Simulation summary

We ran EAM (force field) on Co$_{3}$Cu (space group Pmmm) (remark: without LO-TO splitting) and found that its highest zone-center phonon frequency is 309 cm-1.
We ran DFT (PBEsol) on ZrSi$_{5}$N$_{8}$ (space group I$\bar{4}$) (remark: without LO-TO splitting) and found that its highest zone-center phonon frequency is 962 cm-1.
When TiTaSi$_{2}$ (space group Pmm2) is calculated with MACE-MPA-0 (machine-learned potential) (remark: without LO-TO splitting), the highest zone-center phonon frequency is 345 cm-1.
We ran DFT (PBEsol) on rock-salt MgS (space group Fm$\bar{3}$m) (at 2.5 GPa) (remark: without LO-TO splitting) and found that its highest zone-center phonon frequency is 280 cm-1. Experiment gives MgS (Fm-3m) at ambient pressure a highest zone-centre phonon of 240 cm⁻¹ (infrared spectroscopy).
When CuAu-ordered In$_{0.5}$Ga$_{0.5}$Sb is calculated with DFT-LDA (remark: without LO-TO splitting), the highest zone-center phonon frequency is 205 cm-1.
We ran DFT (PBEsol) on an ultrathin sheet of MgI$_{2}$ (uniaxially strained in-plane by -0.8%, normal to a shortest lattice vector) (remark: without LO-TO splitting) and found that its highest zone-center phonon frequency is 293 cm-1.
When ordered GaP$_{0.5}$As$_{0.25}$Sb$_{0.25}$ (space group Cm) is calculated with GFN1-xTB (tight binding) (remark: without LO-TO splitting), the highest zone-center phonon frequency is 318 cm-1.
We ran PET-OMat-S (machine-learned potential) on ordered Cd$_{0.5}$Zn$_{0.5}$S$_{0.5}$Se$_{0.5}$ (space group P3m1) (-2.25% equibiaxial strain in (0001)) (remark: without LO-TO splitting) and found that its highest zone-center phonon frequency is 263 cm-1.
We ran r2SCAN meta-GGA on ordered CdS$_{0.5}$Te$_{0.5}$ (space group P3m1) (remark: without LO-TO splitting) and found that its highest zone-center phonon frequency is 255 cm-1.
We ran vdW-DF-cx on zinc-blende HgSe (remark: without LO-TO splitting) and found that its highest zone-center phonon frequency is 120 cm-1. In the lab, it shows a highest zone-centre phonon of 133 cm⁻¹ (90 K, Raman scattering).
We ran revPBE on CaGa$_{2}$P$_{2}$ (space group P6$_{3}$/mmc) (remark: without LO-TO splitting) and found that its highest zone-center phonon frequency is 316 cm-1.
When Pd$_{2}$Si (space group Fm$\bar{3}$m) (biaxially strained by +1.5% in the (001) plane, cell otherwise fixed) is calculated with DFT (PBEsol) (remark: without LO-TO splitting), the highest zone-center phonon frequency is 306 cm-1.
We ran SevenNet-0 (machine-learned potential) on Ti$_{2}$Nb$_{2}$Co$_{5}$Ni (space group P4/mmm) (remark: without LO-TO splitting) and found that its highest zone-center phonon frequency is 222 cm-1.
We ran PET-OMAD-S+D3(BJ) (machine-learned potential) on wurtzite InSb (space group P63mc) (-0.5% biaxial strain in the (0001) plane) (remark: without LO-TO splitting) and found that its highest zone-center phonon frequency is 185 cm-1. As measured, unstrained InSb (zincblende, F-43m) has a highest zone-centre phonon of 179.6 cm⁻¹ (300 K, polarized micro-Raman).
We ran rev-vdW-DF2 on ordered GeS$_{0.5}$Se$_{0.5}$ (space group Pmn2$_{1}$) (remark: without LO-TO splitting) and found that its highest zone-center phonon frequency is 291 cm-1.
We ran PET-MAD-S 1.6 (machine-learned potential) on ordered Ta$_{0.5}$Nb$_{0.5}$Se$_{4}$ (space group P422) (remark: without LO-TO splitting) and found that its highest zone-center phonon frequency is 233 cm-1.